At the rev-vdW-DF2 level, Zr2Hf2PtSe10 (P3m1) (-1.5% uniaxial strain along [11-20]) shows a strain-induced change in total energy of 1.962 meV per atom and a longitudinal stress in uniaxial tension (+) or compression (−) of -1.703 GPa. At the optB86b-vdW level, CSe2 (R-3c, No. 167) (remark: doubtful: it includes the strain energy of another functional's geometry) shows an E_f of 0.74 eV atom⁻¹. According to PET-OMat-S (machine-learned potential), Ca2O6RhZn (C2/m, No. 12) (remark: without LO-TO splitting) has a highest-frequency Γ mode without LO–TO splitting of 649 cm^-1. According to r2SCAN+SOC, CFe2LaSi2Y (Cm, No. 8) has a mean density of states in a window of roughly ±0.2 eV centred on EF of 0.413 states/eV per atom. At the PET-OMAD-S+D3(BJ) (machine-learned potential) level, FLuS (P4/nmm, No. 129) shows an elastic tensor component C11 of 101.9 GPa, an elastic tensor component C12 of 116.3 GPa, an elastic tensor component C13 of 75.10 GPa, an elastic tensor component C33 of 159.6 GPa and an elastic tensor component C44 of 51.57 GPa. At the r2SCAN meta-GGA level, Al2Ga6Lu (P6/mmm, No. 191) shows an atomic volume of 17.7 Å³ per atom. According to r2SCAN+rVV10, Ca2Cl2CoO2 (I4/mmm, No. 139) has a net magnetic moment μ of 0.37 μ_B/atom. At the DFT (PBEsol) level, VNi2Ga (P4/mmm) shows an elastic-constant Debye temperature TD of 439.7 K. According to MACE-MPA-0 (machine-learned potential), CsF6Ir (R-3m, No. 166) (+0.75% uniaxial strain parallel to [0001]) has a strain-induced change in total energy of 0.097 meV per atom and a longitudinal stress in uniaxial tension (+) or compression (−) of 0.195 GPa. At the r2SCAN+rVV10 level, MgS3Si (C2/c, No. 15) shows an effective mass of electrons of 0.42 mₑ. According to HSE06+D3(BJ), C5H13N3O3 (P-1, No. 2) (-1% (001) biaxial strain) has an atomic volume of 8.9 Å³ per atom. When unstrained C5H13N3O3 (P-1) is measured, the volume is 9.02 Å³/atom (120 K, diffraction). According to SevenNet-l3i5 (machine-learned potential), PbTaNbO6 (P-1) (P-1 order with 67% unlike pairs) has a speed of sound (shear waves, polycrystal) of 2.433 km/s and an elastic-constant Debye temperature TD of 325.4 K.